Simulation summary

| crystal | space group | case | method | remark | result | experimental value |
|---|---|---|---|---|---|---|
| Li1 N3 Si2 | Cmc21 | (110) facet, film thickness 4.6 Å | DFT-PBE | - | surface energy 1.6 J m-2 | - |
| rock-salt TiN | Fm-3m | (001) surface, 10.5 Å film | MEAM (force field) | - | surface energy 1.3 J m-2 | - |
| silver antimonide AgSb | P4/mmm | - | PET-OMat-S (machine-learned potential) | - | Hill shear modulus 8.24 GPa; isotropic Young's modulus in the Voigt–Reuss–Hill (VRH) scheme 23.71 GPa | - |
| Cu2SnBi | P-6m2 | - | DFT-PBEsol | doubtful | average Fermi velocity 8.408 10⁵ m/s | - |
| Fe-Co compound Fe5Co | Cmmm | (010) facet, film thickness 12.0 Å | PET-OMat-S (machine-learned potential) | - | surface energy 2.5 J m-2 | - |
| Cd3HgSeS3 | Pm | - | Stillinger-Weber (force field) | - | B0 61 GPa | - |
| cinnabar-type HgTe | - | (10-10) facet, film thickness 5.5 Å | DFT-PBE | - | E_vac − E_VBM 4.3 eV | HgTe (F-43m): ionisation energy = 5.5 eV (photoelectric threshold) |
| CsGaS2-mC16 | C2/c | - | SevenNet-l3i5 (machine-learned potential) | - | B0 12 GPa | - |
| hafnium tin sulfide HfSnS4 | P3m1 | - | r2SCAN+D3(BJ) | - | lattice parameter a 3.639 angstrom; cell parameter along the c axis 11.89 angstrom | - |
| barium platinum gold arsenide Ba2PtAuAs2 | P-6m2 | (11-20) facet, film thickness 8.9 Å | DFT-r2SCAN | - | near-Fermi-level density of states (DOS, window half-width ≈ 0.2 eV) 0.563 states/eV per atom | - |
| Mo-Re compound Mo4Re | C2/m | (100) facet, film thickness 12.7 Å | optB88-vdW | - | electron work function 3.8 eV | - |
| InGaS3 | Cm | - | PET-OMAD-S (machine-learned potential) | - | formation energy from the elements -0.6 eV/atom | - |
| ordered Al0.5In0.25Ga0.25P0.75As0.25 | Cm | Zn replacing Al (next to 2 As and 2 P), sublattice concentration 1/12 | SevenNet-0 (machine-learned potential) | - | substitution energy E_sub 0.8 eV | - |
| NiAs-type PdTe | - | - | AM05 | - | near-Fermi-level density of states (DOS, window half-width ≈ 0.4 eV) 0.500 states/eV per atom | - |
| ordered CdS0.6Se0.4 | I-4m2 | - | Stillinger-Weber (force field) | - | volume 26 Å^3/atom | - |
| PdTe2 | Pa-3 | - | DFT-PBEsol | - | volume 24 Å^3/atom | PdTe2 (P-3m1): volume = 23.90 Å³/atom (113 K, diffraction) |
| lanthanum iridium phosphide LaIrP | I41md | (110) facet, film thickness 4.4 Å | PET-OMat-S (machine-learned potential) | - | surface energy 1.0 J m-2 | - |
| zinc-blende Si0.5Ge0.5 | - | - | DFT-PBE | - | volume 22 Å^3/atom | - |
| TaNb3N4 | Imm2 | Bi substituting for Nb (site 2 of 2), 16.7% Bi | DFT-r2SCAN | - | lattice parameter a 3.018 angstrom; unit cell dimension b 11.36 angstrom; cell parameter along the c axis 5.250 angstrom; average distance from the dopant site to its 6 nearest neighbors 2.430 angstrom; per-atom volume change ΔV/V0 5.656 % | - |
| ZrWN2 | P-6 | - | PET-MAD-S 1.6 (machine-learned potential) | - | Hill shear modulus 151.1 GPa; isotropic Young's modulus in the Voigt–Reuss–Hill (VRH) scheme 384.7 GPa; elastic modulus C11 448.6 GPa; elastic modulus C12 203.1 GPa; elastic modulus C13 171.4 GPa; elastic modulus C33 558.4 GPa | - |
| Ti3NbB4 | Pm | under -2.4% of biaxial strain in the (010) plane (on the ordered crystal's own axes) | DFT-PBE | - | near-Fermi-level density of states (DOS, window half-width ≈ 0.4 eV) 0.476 states/eV per atom | - |
| barium gallium nitride Ba3GaN3 | P63/m | (0001) facet, film thickness 8.5 Å | PBE0@PBE | - | E_vac − E_VBM 3.9 eV | - |
| cobalt telluride CoTe2 | P-3m1 | nanosheet, 3 monolayers | DFT-PBE | - | near-Fermi-level density of states (DOS, window half-width ≈ 0.2 eV) 0.607 states/eV per atom | - |
| Hg-Pb-Sn compound HgPb2Sn | Cm | - | PW91 | doubtful: it includes the strain energy of another functional's geometry | formation energy from the elements 0.1 eV/atom | - |
| ordered CdS0.2Te0.8 | R3m | (11-20) facet, film thickness 9.2 Å | DFT-PBE | - | E_vac − E_VBM 5.4 eV | - |
| niobium molybdenum nitride Nb3Mo3N4 | P4mm | - | DFT-PBE | - | near-Fermi-level density of states (DOS, window half-width ≈ 0.4 eV) 0.388 states/eV per atom | - |
| Bi3 Se2 Te1 | P3m1 | neutral Bi monovacancy (site 6 of 6), 36-atom supercell, referenced to the pure elements | PET-OMat-S+D3(BJ) (machine-learned potential) | - | defect formation energy 1.6 eV | - |
| K2NiF4-type Ba2PbO4 | - | (001) facet, film thickness 6.6 Å | DFT (LDA) | - | E_vac − E_CBM 1.8 eV | - |
| β-CuCl | - | (10-10) facet, film thickness 13.2 Å | vdW-DF | - | E_vac − E_VBM 5.5 eV | - |
| molybdenum germanide MoGe | P6/mmm | (10-10) facet, film thickness 6.2 Å | DFT (LDA) | - | calculated band gap Eg 0.0 eV | - |
| WSeTe | P63mc | sheet, 4 layers | vdW-DF-cx | - | calculated band gap Eg 0.0 eV | - |
| Na2Se | - | (110) film, about 10 Å thick | HSE06@PBE | - | E_vac − E_CBM 2.4 eV | - |